DFT results

We ran MACE-MPA-0 (machine-learned potential) on HgCd2MgS4 (space group #121) (+0.8% [100] uniaxial strain) and found that its E_strain is 0.110 meV per atom and its σ (uniaxial, tension positive) is 0.175 GPa.

When FeGeAl (space group #107) is calculated with r²SCAN, the lowest optical-branch frequency at the BZ center (negative for an imaginary mode) is 199.6 1/cm.

We ran HSE06 on BiP (space group #166) (external pressure of 0.5 GPa) and found that its calculated electronic band gap is 0.00 eV.

We ran HLE17 on X2-Y2SiO5 and found that its calculated direct gap Eg,dir is 6.071 eV. Experimentally, it has an optical gap of 6.69 eV (8 K).